Simulation summary

La<sub>5</sub>Au<sub>6</sub>In<sub>7</sub> in Amm2, #38; r2SCAN; formation energy per atom -0.77 eV/atom
K<sub>2</sub>Ni<sub>3</sub>Te<sub>4</sub> in R-3m, #166; PBE; formation energy per atom -0.44 eV/atom
Pb<sub>2</sub>O<sub>3</sub> in P6<sub>3</sub>22, #182; r2SCAN; formation energy per atom -1.07 eV/atom; vs lab value: Pb2O3 (P21/c): formation enthalpy = -491.7 kJ/mol (298 K)
YAlCrS4 in I-4; r2SCAN+rVV10; formation energy per atom -1.50 eV/atom
Li<sub>5</sub>CrMn<sub>3</sub>P<sub>4</sub> in Cm, #8; r2SCAN; formation energy per atom -0.69 eV/atom
LiRuF<sub>4</sub> in I4<sub>1</sub>md, #109; r2SCAN; formation energy per atom -2.31 eV/atom
GdOsB<sub>2</sub> in Pnma, #62; PBE; formation energy per atom -0.52 eV/atom
NaMnOF in P3m1, #156; r2SCAN+U; formation energy per atom -2.35 eV/atom
MgInF3 in R-3; r2SCAN+rVV10; formation energy per atom -3.03 eV/atom
Hf<sub>3</sub>B<sub>8</sub> in Fmmm, #69; r2SCAN; formation energy per atom -0.65 eV/atom
Mg2CoH5 in P4/nmm; r2SCAN+rVV10; formation energy per atom -0.31 eV/atom; vs lab value: formation enthalpy = -215 kJ/mol
CuCoGa<sub>4</sub>S<sub>8</sub> in C2, #5; r2SCAN; formation energy per atom -0.69 eV/atom
Lu<sub>2</sub>Ni<sub>9</sub>Zn<sub>8</sub> in R-3m, #166; r2SCAN; formation energy per atom -0.33 eV/atom
UIrAl in P-62m; r2SCAN; formation energy per atom -0.81 eV/atom
HSi2O3Br in R3; rev-vdW-DF2; formation energy per atom -1.95 eV/atom
Li<sub>2</sub>PtAl in F-43m, #216; r2SCAN+rVV10; formation energy per atom -0.69 eV/atom
Na<sub>2</sub>CdGeSe<sub>4</sub> in I-4, #82; HSEsol; formation energy per atom -0.80 eV/atom
Fe(CN)<sub>2</sub> in C2/m, #12; r2SCAN; formation energy per atom 0.60 eV/atom
Mn3CAs in I4/mcm; r2SCAN; formation energy per atom -0.18 eV/atom
U<sub>2</sub>As<sub>3</sub> in P4/nmm, #129; PBE; formation energy per atom -0.66 eV/atom
MgFe(OH)<sub>4</sub> in P-3m1, #164; r2SCAN+rVV10; formation energy per atom -1.52 eV/atom
P<sub>2</sub>S<sub>8</sub> in C222<sub>1</sub>, #20; r2SCAN+D4; formation energy per atom -0.06 eV/atom
La<sub>3</sub>CBi in Pm-3m, #221; r2SCAN; formation energy per atom -0.64 eV/atom
Fe<sub>2</sub>GaO<sub>4</sub> in Imma, #74; r2SCAN+U; formation energy per atom -1.81 eV/atom
CsH in Fd-3m; r2SCAN; formation energy per atom 0.18 eV/atom; vs lab value: CsH (Fm-3m): formation enthalpy = -54.2 kJ/mol (at 298 K, from a table of recommended values)
TlCu3S2 in P63/mmc; HSE06; formation energy per atom -0.32 eV/atom; vs lab value: TlCu3S2 (C2/m): formation enthalpy = -159.2 kJ/mol (298 K, EMF)
RaAl<sub>2</sub>Se<sub>4</sub> in C2, #5; HSEsol; formation energy per atom -1.36 eV/atom
Li<sub>4</sub>EuYbSn<sub>2</sub> in P4/mmm, #123; r2SCAN; formation energy per atom -0.55 eV/atom
ThTe in Fm-3m, #225; r2SCAN+rVV10; formation energy per atom -1.17 eV/atom
Gd<sub>4</sub>PdTe<sub>4</sub> in R3m, #160; r2SCAN; formation energy per atom -1.39 eV/atom
TlAl<sub>3</sub>Se<sub>5</sub> in R3m, #160; HSEsol; formation energy per atom -0.83 eV/atom
Mn2Br3Cl3 in R3; r2SCAN+rVV10; formation energy per atom -1.15 eV/atom